CdAl2S4 (space group I4/m) | PBEsol | mean atomic volume 22.1 Å^3/atom [experimental value: CdAl2S4 (I-4): volume = 22.82 Å³/atom (diffraction)]
C₃MoTaW (space group R3, No. 146) | r2SCAN | ρλ figure of merit for c-axis transport 12.44 10⁻¹⁶ Ω m²